Calculated properties

CuInSSe (I2_12_12_1), -1.5% biaxial strain parallel to (001) / DFT (LDA) / distance from Se to its farthest first-shell neighbor 2.568 Å / lattice strain perpendicular to the (001) planes 2.017 %
InGaSe2, sheet / DFT-PBE (remark: doubtful) / conduction band minimum below the vacuum level 3.87 eV
Pb2LaTaO6 (Amm2) / DFT-PBE / enthalpy of formation -2.28 eV/atom
ScP2S4Br (P4/mmm) / SCAN / near-Fermi-level density of states (DOS, window half-width ≈ 0.2 eV) 0.264 states/eV per atom
CdCl2-type CoCl2 (R-3m), +1.6% uniaxial strain along [11-20] / r2SCAN+rVV10 / magnetic moment per atom 1.00 μB/atom
rock salt lithium chloride / DFT-PBE (remark: without LO-TO splitting) / highest Γ-point phonon frequency 172 cm-1; vs observed: LiCl (Fm-3m): highest zone-centre phonon 201 cm⁻¹ (film, far-infrared transmission)
tetragonal tin monophosphide / DFT-PBEsol / volumetric mass density 5.742 g/cm^3 / ⟨dNN⟩ 2.615 Å / unit cell dimension a 3.823 Å / c-axis lattice parameter 5.923 Å / min. NN distance for Sn 2.615 Å; vs observed: density 5.68 g/cm³ (GeP type, tetragonal, high-pressure phase quenched to ambient, powder X-ray diffraction), a = 3.831, c = 5.963 Å
Cd6SeSTe4 (P3) / HSE06@PBE / theoretical minimum direct energy gap 1.090 eV